Co4NiSi10 (space group R-3m)
functional: r²SCAN
length of lattice vector a: 3.761 angstrom
lattice parameter c: 46.10 angstrom
density: 5.074 g/cm3
mean distance to the closest neighbouring atom: 2.286 angstrom
distance from nickel to the closest atom in its first coordination shell: 2.316 angstrom
distance from Ni to its farthest first-shell neighbor: 2.358 angstrom

Cd3SnSe2Te2 (space group C2/m, monoclinic), (001)-plane biaxial strain: +1%
functional: GGA-PBEsol
length of lattice vector a: 13.95 angstrom
lattice parameter b: 4.224 angstrom
lattice parameter c: 7.138 angstrom
density: 6.982 g/cm3
mean distance to the closest neighbouring atom: 2.855 angstrom
distance from tin to the closest atom in its first coordination shell: 2.942 angstrom

δ-WN (space group P-6m2, hexagonal)
functional: GGA-PBEsol
length of lattice vector a: 2.847 angstrom
lattice parameter c: 2.878 angstrom
density: 16.26 g/cm3
mean distance to the closest neighbouring atom: 2.185 angstrom
distance from tungsten to the closest atom in its first coordination shell: 2.185 angstrom
distance from W to its farthest first-shell neighbor: 2.185 angstrom
experimental value: a = 2.893, c = 2.826 Å (delta, hexagonal), density = 15940 kg/m³ (hexagonal)

Ni3In2Bi2 (space group C2/m)
functional: GGA-PBEsol
length of lattice vector a: 12.55 angstrom
lattice parameter b: 4.133 angstrom
lattice parameter c: 5.378 angstrom
density: 10.30 g/cm3
mean distance to the closest neighbouring atom: 2.609 angstrom
lattice angle β of the conventional cell: 107.9 degrees

MgZn3O4 (space group P3m1)
functional: GGA-PBEsol
length of lattice vector a: 3.250 angstrom
lattice parameter c: 20.75 angstrom
density: 4.977 g/cm3
mean distance to the closest neighbouring atom: 1.973 angstrom
distance from magnesium to the closest atom in its first coordination shell: 1.960 angstrom
distance from Mg to its farthest first-shell neighbor: 1.984 angstrom

beta-GaS, (0001)-plane biaxial strain: +3%
functional: PBE+D3(BJ)
length of lattice vector a: 3.698 angstrom
lattice parameter c: 15.20 angstrom
density: 3.755 g/cm3
mean distance to the closest neighbouring atom: 2.373 angstrom
distance from sulfur to the closest atom in its first coordination shell: 2.373 angstrom
distance from S to its farthest first-shell neighbor: 2.373 angstrom
experimental value: unstrained GaS (GaS type, P63/mmc): a = 3.587 Å; unstrained GaS (P63/mmc): density = 3.86 g/cm³ (298 K)

Co3In2Te2 (space group R-3m), no spin
functional: GGA-PBEsol
length of lattice vector a: 5.413 angstrom
lattice parameter c: 14.96 angstrom
density: 8.685 g/cm3
mean distance to the closest neighbouring atom: 2.523 angstrom

Hf2SrBaO6 (space group Pmm2, orthorhombic)
functional: GGA-PBE
length of lattice vector a: 4.179 angstrom
lattice parameter b: 8.358 angstrom
lattice parameter c: 4.179 angstrom
density: 7.710 g/cm3
mean distance to the closest neighbouring atom: 2.252 angstrom
distance from strontium to the closest atom in its first coordination shell: 2.907 angstrom

HfAl2BaO6 (space group P4/mmm, tetragonal), 5 GPa
functional: r²SCAN
length of lattice vector a: 3.714 angstrom
lattice parameter c: 7.386 angstrom
density: 7.592 g/cm3
mean distance to the closest neighbouring atom: 1.980 angstrom
distance from barium to the closest atom in its first coordination shell: 2.626 angstrom
distance from Ba to its farthest first-shell neighbor: 2.825 angstrom

NbBGe2 (space group R3m, rhombohedral), 20 GPa
functional: GGA-PBEsol
length of lattice vector a: 3.061 angstrom
lattice parameter c: 19.70 angstrom
density: 7.759 g/cm3
mean distance to the closest neighbouring atom: 2.291 angstrom
distance from boron to the closest atom in its first coordination shell: 2.137 angstrom
distance from B to its farthest first-shell neighbor: 2.222 angstrom

FeB (space group Pnma), +1% uniaxial strain along [001]
functional: GGA-PBEsol
length of lattice vector a: 5.302 angstrom
lattice parameter b: 2.930 angstrom
lattice parameter c: 3.998 angstrom
density: 7.130 g/cm3
mean distance to the closest neighbouring atom: 1.953 angstrom
distance from iron to the closest atom in its first coordination shell: 2.114 angstrom
experimental value: FeB (Pnma): a = 5.51, b = 2.95, c = 4.06 Å (powder, room-temperature XRD, on the paper's own axes); unstrained FeB (Pnma): density = 6.71 g/cm³ (X-ray density)

HfW2N3 (space group P2/m), at 5 GPa
functional: GGA-PBE
length of lattice vector a: 5.251 angstrom
lattice parameter b: 3.059 angstrom
lattice parameter c: 7.902 angstrom
density: 15.39 g/cm3
mean distance to the closest neighbouring atom: 2.155 angstrom
distance from hafnium to the closest atom in its first coordination shell: 2.206 angstrom